{"compound": "Sr2BiI", "space_group": "P4/mmm, tetragonal", "system": "in the Ca2BiI lattice", "method": "WC", "C33 [GPa]": 169.8, "C44 [GPa]": 7.63, "Poisson's ratio (Voigt–Reuss–Hill average)": 0.333}
{"compound": "M'-LuTaO4", "measured": "volume 11.92 Å³/atom (diffraction)", "method": "PET-MAD-S 1.6+D3(BJ) (machine-learned potential)", "atomic volume [Å3/atom]": 11.7}
{"compound": "Ti5Mg2", "space_group": "C2/m, monoclinic", "method": "PET-OMat-S (machine-learned potential)", "remark": "without LO-TO splitting", "ω_max(Γ) [cm-1]": 298}
{"compound": "A15 V3Au", "space_group": "Pm-3n, cubic", "method": "hybrid DFT (HSE06)", "D(E) averaged from about 0.2 eV below to about 0.2 eV above EF [states/eV per atom]": 0.589}